Simulation summary

formula, space group, case, experimental value, functional, result
monoclinic AsCl5, "C2/m, no. 12", -, -, evGW0@r2SCAN, calculated direct band gap 3.427 eV
orthorhombic CoIn2, "Fddd, no. 70", P = 2.5 GPa, -, r2SCAN+rVV10, DOS within ~0.4 eV of EF 0.844 states/eV per atom
tetragonal MnFeCoNi, "I-4m2, no. 119", P = 6 GPa, -, PBEsol+DMFT, max. long-lived d moment (PM state) 1.766 μ_B; maximum equal-time d-shell moment 2.592 μ_B; quasiparticle mass enhancement 2.831
tetragonal CuZn2GaTe4, "I-42m, no. 121", -, -, vdW-DF-cx, formation enthalpy -0.23 eV atom⁻¹
monoclinic Ti5Rh, "C2/m, no. 12", strained +1.12% in shear between [001] and [010], -, r²SCAN, average nearest-neighbor distance 2.666 Å; minimum first-shell distance around Rh 2.598 Å; maximum first-shell bond length around rhodium 3.338 Å
MoCr2Ge, Ama2, -2% biaxial strain in the (010) plane, -, LDA, DOS within ~0.2 eV of EF 0.685 states/eV per atom
Ni3Te4, R-3m, at 20 GPa, -, HSE, average volume per atom 16.9 Å³ per atom
tetragonal TaO2, "I41/a, no. 88", -, volume = 11.31 Å³/atom (diffraction), HSE, average volume per atom 11.7 Å³ per atom
monoclinic Ag3P11, "Cm, no. 8", -, -, HSE, calculated direct band gap 1.897 eV; optical transition energy (median) 4.803 eV
rhombohedral Sn2Se3, "R-3m, no. 166", -, -, MS-B86bl, DOS within ~0.2 eV of EF 0.165 states/eV per atom
rhombohedral MgAuCl3, "R-3, no. 148", lattice fixed to that of MgAgCl3, -, B3LYP, calculated energy band gap 4.03 eV
trigonal V2Pt2Se5Te3, "P3m1, no. 156", moments aligned ferromagnetically, -, LDA, DOS within ~0.4 eV of EF 0.573 states/eV per atom; spin polarization P close to the Fermi level 57.74 %; largest on-site spin moment 1.342 μ_B
Ni3Sn-type Ni3In, -, +4.5% (0001) biaxial strain, -, HSE, magnetic moment 0.46 μB per atom
tetragonal Fr2NaLiTe2, "P-4m2, no. 115", -, -, HSE, CBM effective mass 0.21 m_0
tetragonal CdSn4Se5, "I4/m, no. 87", -0.75% (001) biaxial strain, -, GGA-PBEsol, average volume per atom 25.2 Å³ per atom
orthorhombic Co5Ti6, "Immm, no. 71", -, -, PET-OMat-S (machine-learned potential), average volume per atom 13.9 Å³ per atom